DFT results

paratellurite (TeO2) by rVV10 → volume 15 Å³/atom [experiment: volume = 14.66 Å³/atom (diffraction)]
CaNb2O6 (space group Pbcn, no. 60) by PET-OMATPES (a learned potential that was trained on r2SCAN), at its own relaxed structure and not DFT's → volume 13 Å³/atom [experiment: volume = 12.41 Å³/atom (diffraction)]
YbAgGe (space group P-62m, no. 189) by optB86b-vdW → volume 20 Å³/atom [experiment: volume = 19.81 Å³/atom (diffraction)]
BaCuSeF (space group P4/nmm, no. 129) by vdW-DF3-opt2 → volume 20 Å³/atom